Computed values

* BiBa2Rb3I4 in P6_3/mmc: r2SCAN meta-GGA computed direct band gap 1.24 eV
* CuPt-ordered AlInP2: HSEsol volume per atom 22.5 A^3/atom
* ScCo2Ga in Fm-3m: r2SCAN meta-GGA ΔE_f -0.35 eV/atom
* MgPbRb2F6 in Fm-3m: HSE06 hybrid DFT net spin moment 0.00 μB/atom
* CsMnSb in P63/mmc: r2SCAN+rVV10 maximum local moment m_max 4.34 μB, J_s 0.00 T, energy of the lowest non-ferromagnetic order relative to the ferromagnetic state -39 meV per magnetic atom; vs expt.: CsMnSb (P4/nmm): ordered moment = 4.31 μB (powder, for Mn, 10 K, neutron diffraction)
* P4S5I2 in P1: r2SCAN+D4 volume per atom 30.4 A^3/atom
* MnI2 in Ibam: r2SCAN+U+rVV10 maximum local moment m_max 4.49 μB, J_s 0.00 T, energy of the lowest non-ferromagnetic order relative to the ferromagnetic state -69.3 meV per magnetic atom; vs expt.: MnI2 (CdI2 type, P-3m1): ordered moment = 4.6 μB (for Mn, helimagnetic phase)
* HfSrO3 in Cmcm: r2SCAN meta-GGA ΔE_f -3.55 eV/atom; vs expt.: HfSrO3 (Pnma): formation enthalpy = -1784 kJ/mol (298 K, Kubaschewski's thermochemical tables)